Task: estimate the HSE06 result for CaGeO3 wollastonite (P-1).
Answer: formation energy per atom -2.4 eV per atom
As measured, CaGeO3 (P-1) has a formation enthalpy of -1280 kJ/mol (298 K, thermochemical tables).